compound  space group  measured  method  result
BiAmV2O8  I-4m2  -  r2SCAN  average QTAIM atomic volume of Bi 16.1 Å³; average QTAIM atomic volume of Am 16.8 Å³; average QTAIM atomic volume of V 7.6 Å³; average QTAIM atomic volume of O 15.4 Å³
Bi2SF4  P42/mnm  -  r2SCAN  band gap pressure coefficient -9.9 meV/GPa; calculated band gap volume deformation potential 1.06 eV; calculated volume deformation potential of the minimum direct band gap 0.60 eV; incompressibility K 107 GPa
BaMg(CO3)2  R-3c  bulk modulus 66.2 GPa (single crystal, single-crystal X-ray diffraction in a diamond-anvil cell); BaMg(CO3)2 (norsethite): density 3.84 g/cm³ (calculated from X-ray cell)  r2SCAN  shear modulus μ 28.8 GPa; elastic modulus 76.7 GPa; Poisson ratio 0.33; D_calc 3.83 g/cm3; incompressibility K 64.9 GPa; universal anisotropy index A^U 3.6
Y3IrPd2In3  P-62m  -  r2SCAN  volume per atom 22 Å³/atom
ZnN4H8Cl2  C2/m  -  r2SCAN+rVV10  Zn-site Vzz 7.71 ×10²¹ V/m²; EFG asymmetry (Zn) 0.09; Zn quadrupolar coupling magnitude 22.7 MHz; highest ν_NQR(Zn) 6.81 MHz; N-site Vzz -8.94 ×10²¹ V/m²; EFG asymmetry (N) 0.98
LaGaPo2  R-3m  -  r2SCAN+rVV10  calculated Eg 0.6 eV
RbTlSe5  Cm  -  r2SCAN+rVV10  elastic constant C46 -6.3 GPa
LiCdF4  P-1  -  r2SCAN shifted to the HSE06 gap  calculated onset energy in excess of the band gap Eg 0.08 eV; direct absorption edge (α = 10 μm⁻¹) 2.94 eV; direct absorption coefficient at 589 nm 0.00 per μm; ideal solar cell efficiency η (thickness L = 0.5 μm, direct absorption) 6.0 %
Ca2Ni3SnGe  Pmma  -  r2SCAN  reflectivity (450 nm) 49 %; reflectivity (550 nm) 54 %; reflectivity (633 nm) 57 %; reflectivity (650 nm) 58 %
BaH(OH)  P4/nmm  -  r2SCAN shifted to the HSE06 gap  n(E ⊥ c) at 589 nm 1.89; refractive index along the c axis at 589 nm 1.91
Ca3Ge2Si2  Immm  -  r2SCAN  worst-axis ρ0λ 26.6 ×10⁻¹⁶ Ω m²
Ca2Au3AlGe4  P-4m2  -  r2SCAN  position of the reflectivity dip 510 nm; reflectance at the local minimum of the reflection spectrum 46 %
K3Mn2Br5Cl2  I4/mmm  -  r2SCAN+U+rVV10  electron eff. mass (ab plane) 0.35 m₀; electron m* (∥ c) 1.8 m₀
Li4(BH4)(NH2)3  I213  -  r2SCAN  elastic constant C11 36.2 GPa; elastic constant C12 17.6 GPa; elastic constant C44 14.9 GPa
C10H14N4O4S  Fdd2  -  r2SCAN + spin-orbit coupling  spin-orbit-induced spin splitting in the valence band 0.00 meV; conduction-band spin splitting 0.00 meV
Sr7Al4Ge9  Fmm2  -  r2SCAN  Sr 4d partial density of states at the Fermi level per eV per Sr atom 0.43; Al 3p partial density of states at the Fermi level per eV per Al atom 0.22; Ge 4s partial density of states at the Fermi level per eV per Ge atom 0.051; Ge 4p partial density of states at the Fermi level per eV per Ge atom 0.26
La4Ag2Au3  C2/m  -  r2SCAN  Ag-site Vzz 5.96 ×10²¹ V/m²; EFG asymmetry (Ag) 0.54
NbFe6Ge6  P6/mmm  -  r2SCAN  log-log slope of magnetic moment versus volume 0.82; incompressibility K 148 GPa
Y7Ir2S2  Imm2  -  r2SCAN  Fermi-level density of states g(EF) in the presence of SOC 0.51 per eV per atom; cohesive energy per atom with spin-orbit coupling (SOC) 5.49 eV atom⁻¹
YAuOSe  P21  -  r2SCAN + spin-orbit coupling  r2SCAN+SOC band gap 2.05 eV
SbSe  C2/m  -  HSE06  calculated Eg 0.0 eV
BaCu3  Pmmn  -  r2SCAN  width of the hyperbolic frequency range 0.00 eV; interband ε2 averaged over 800–2500 nm 34
TaNiRh  P63/mmc  -  r2SCAN  dNN(Ta–Ni) 2.45 Å; smallest rhodium–rhodium separation d_min 2.65 Å
C20H11NO2  C2/c  -  r2SCAN+rVV10  electron occupation of the 2p subshell per nitrogen atom 3.3; nitrogen 2p band centre (filled states only, valence band top at zero) -6.81 eV
PbMg6O8  Fm-3m  -  r2SCAN shifted to the HSE06 gap  direct absorption edge (α = 10 μm⁻¹) 5.03 eV; direct absorption coefficient at 589 nm 0.00 per μm; ideal solar cell efficiency η (thickness L = 0.5 μm, direct absorption) 0.0 %
Ti2MnNiPt2Ga2  P-4m2  -  r2SCAN  bulk modulus K 155 GPa
Ca2RhIrSi2  Ibam  -  r2SCAN  enthalpy of formation -0.9 eV atom⁻¹
Tl3ScSb2Te6  C2/m  -  r2SCAN+rVV10  average Bader charge of Tl 0.45 e; average Bader charge of Sc 1.68 e; average Bader charge of Sb 0.68 e; average Bader charge of Te -0.73 e
Ca6PtTe2  P-62m  -  r2SCAN+rVV10  average Bader charge of Ca 1.24 e; average Bader charge of Pt -3.78 e; average Bader charge of Te -1.84 e
Nb3SiN  Cmcm  -  r2SCAN  small-sphere absorption in water over the 400–700 nm range 12 μm²/μm³; small-sphere absorption in water over the 700–1350 nm range 4.4 μm²/μm³
SrCu(TeO3)2  C2/c  -  r2SCAN  elastic constant C46 8.1 GPa
Nb2Ni4Zn3  P-3m1  -  r2SCAN  ωp 3.43 eV; rms band velocity at the Fermi level 2.85 ×10⁵ m/s; resistivity–mean free path product (ρλ) 12.8 ×10⁻¹⁶ Ω m²; lowest Drude plasma frequency 3.28 eV; Drude plasma energy (maximum over directions) 3.72 eV; best-axis ρλ 11.3 ×10⁻¹⁶ Ω m²